Compound	Space group	Case	experiment	Theory	Remark	Result
BaLaGaTiO6	#11	-	-	r²SCAN	-	E_f -3.19 eV/atom
BiGaS3	#6	-	-	QSGW	-	theoretical energy gap 3.19 eV
Mg4Te3Se	#121	-	-	G0W0@r2SCAN (with r2SCAN's spin-orbit coupling added)	-	theoretical lowest direct energy gap at the G0W0 level including spin–orbit interaction 3.79 eV; theoretical energy difference between the lowest direct and fundamental quasiparticle gaps (G₀W₀ including spin–orbit coupling) 0.00 eV
LaZr3N5	#63	-	-	HSE	-	theoretical energy gap 1.00 eV
ScHfTi2N4(10-10) slab	#194	-	-	RPBE	-	ΔE_H (RPBE) -0.75 eV
Cs2Rb3Na2Ag8V5O20	#23	-	-	r2SCAN+rVV10	-	electron effective mass 1.45 m₀
CrTi23O48	#1	-	-	r2SCAN+U	the magnetic order is undecided	largest site-resolved magnetic moment 1.59 Bohr magnetons
delafossite copper indium oxide	-	-	-	HSE	-	theoretical energy gap 1.71 eV
TiTaReIn	#129	-	-	r²SCAN	-	cell volume per atom 18.1 Å³ per atom
La6Ti5TcSb5AsO36	#5	-	-	HSE	-	theoretical energy gap 3.16 eV
Li4Hg29Mn2Se32	Cmm2	-	-	r2SCAN+rVV10	-	E_f -0.34 eV/atom
β-lead monoxide	-	-	band gap 2.8 eV (massicot (β), approximate value)	G0W0@r2SCAN	-	theoretical E_g^QP (G₀W₀) 3.20 eV
CaMnO2	#166	-	-	r²SCAN	-	largest site-resolved magnetic moment 4.24 Bohr magnetons; spontaneous magnetization 0.00 T; energetic preference for ferromagnetism over the lowest-lying alternative ordering -20 meV per magnetic atom
LiNi5Sn3	P63/mcm	-	-	r²SCAN	-	E_f -0.14 eV/atom
SnGeO2F4	#14	-	-	r2SCAN+rVV10	-	magnetic moment per atom 0.00 Bohr magnetons per atom
gallium sesquisulfide	#4	-	Ga2S3 (Cc): formation enthalpy -516.3 kJ/mol (298 K)	r2SCAN+rVV10	-	E_f -0.79 eV/atom
LuTiO3	Pnma	-	-	r²SCAN	-	D_calc 8.03 g/cm³; energy relative to competing phases 24 meV per atom; cohesive energy of the solid 6.97 eV/atom
SrAg2GeS4	#121	-	band gap 1.73 eV (tetragonal Ag2BaGeS4 type, powder, diffuse reflectance)	HSE06+D3	-	theoretical energy gap 1.38 eV
La3Sb3N	C2/m	(11-1) surface	-	r2SCAN+rVV10	-	specific surface energy 0.59 J/m^2
KNa10Al11O22	#8	-	-	HSE	-	theoretical E_g (direct) 4.54 eV
W5Re2C7	#5	-	-	r²SCAN	-	D_calc 15.90 g/cm³; energy relative to competing phases 28 meV per atom; cohesive energy of the solid 7.85 eV/atom; D(E_F) 0.18 per eV per atom
Cd4(NO3)F7(001) slab	#12	-	-	HSE06, as a correction to r2SCAN+rVV10	-	ionization energy I from DFT-HSE06 9.28 eV; hybrid-functional (HSE06) electron affinity at the most stable facet 6.22 eV
ZnTe	P63mc	-	ZnTe (F-43m): band gap 2.26 eV (bulk)	DD-RSH-CAM with spin-orbit coupling	-	theoretical energy gap 2.50 eV
Cu2HgO4	#57	-	-	HSE	-	theoretical energy gap 1.46 eV